Simulation summary

Within r2SCAN+rVV10, LiFeP (P4/nmm) is found to have a bulk modulus of 52 GPa.
NdBi3S6 (P21/m) was studied in r2SCAN+rVV10, where its bulk modulus equals 48 GPa.
ZrMoAl (Amm2) was studied in r2SCAN, where its bulk modulus equals 152 GPa.
Within r2SCAN+rVV10, Ba4GaSn3 (Pmm2) is found to have a bulk modulus of 31 GPa.
MgBe2As2 (P-3m1) was studied in r2SCAN+rVV10, where its bulk modulus equals 83 GPa.
YbBr2 (Pnnm) was studied in r2SCAN, where its bulk modulus equals 23 GPa.
In2SbTe (P4/mmm) was studied in r2SCAN, where its bulk modulus equals 52 GPa.
Ba2W3O10 (C2/m) was studied in r2SCAN+rVV10, where its bulk modulus equals 137 GPa.
Within r2SCAN+U, YAgCr2O8 (I-4) is found to have a bulk modulus of 105 GPa.
Within r2SCAN, MnTa2O6 (P42/mnm) is found to have a bulk modulus of 194 GPa.
CaHo6Se8 (Fm-3m) was studied in r2SCAN, where its bulk modulus equals 76 GPa.
Sr3Fe3SbSi2O14 (P321) was studied in r2SCAN+U, where its bulk modulus equals 102 GPa.
Within r2SCAN, theta-Al2O3 is found to have a bulk modulus of 205 GPa. When Al2O3 (corundum, R-3c) is measured, the bulk modulus is 250 GPa.
Within r2SCAN, LaY2OsSi2 (Pnma) is found to have a bulk modulus of 72 GPa.
Within r2SCAN+rVV10, Ge2SeS (P21/m) is found to have a bulk modulus of 30 GPa.
Within r2SCAN, Ni2B (I4/mcm) is found to have a bulk modulus of 277 GPa. When it is measured, the bulk modulus is 236.8 GPa (powder, high-pressure X-ray diffraction).